crystal; space group; system; theory; result; expt.
SrPd2Ag3; P6/mmm; -; isotropic Eliashberg theory in r2SCAN; isotropic Eliashberg T_c (r2SCAN, SOC-corrected where applicable) 0.0 K; -
CdIn2SnAs4; I-42m; -; r2SCAN+rVV10; total magnetic moment per atom 0.00 Bohr magnetons per atom; -
Sc8As4Se3; C2/m; (001) surface; r²SCAN; surface formation energy 0.65 J/m^2; -
brownmillerite-type Sr2Fe2O5; Ima2; -; r2SCAN+U; volume 13.6 A^3/atom; volume 13.57 Å³/atom (diffraction)
MgHgTe2; I-42d; temperature: 300; r2SCAN+rVV10; "LTC in the direction of easiest heat flow at 300 K from the phonon Boltzmann equation at the r2SCAN level 0.73 W/(m·K); isotropic average of the lattice thermal conductivity tensor at 300 K without isotopic disorder (phonon Boltzmann equation, r2SCAN meta-GGA) 0.70 W/(m·K); τ_4ph⁻¹/τ_tot⁻¹ for heat-carrying modes (r2SCAN-BTE, T = 300 K) 34.0 %; thermal-conductivity-weighted median phonon mean free path at 300 K from r2SCAN BTE calculations 29.0 nm; a-axis lattice thermal conductivity at 300 K (r2SCAN, phonon BTE) 0.68 W/(m·K); b-axis lattice thermal conductivity at 300 K from the Boltzmann transport equation with r2SCAN 0.68 W/(m·K)"; -
InNbS2; P-6m2; -; r2SCAN+rVV10; "rigidity modulus 35 GPa; Young modulus 88 GPa"; -
GeSeS; P21/c; -; HSE; calculated lowest direct bandgap 3.02 eV; -
LaGaOSe2; Pca21; -; a fit to the RPA's screening (on r2SCAN's bands); reciprocal screening length 1.27 Å⁻¹; -
Ag2MnSiS4; I-4; (101) surface; r²SCAN; surface formation energy 0.46 J/m^2; -
K3AuS2 (11-20); R-3c; -; r²SCAN; ionization potential (IP) 3.03 eV; -
Hf3Ti2Al3; R-3m; -; r²SCAN; volume 18.3 A^3/atom; -
LaAg10Al2 (001); Fmmm; -; r²SCAN; surface formation energy 1.07 J/m^2; -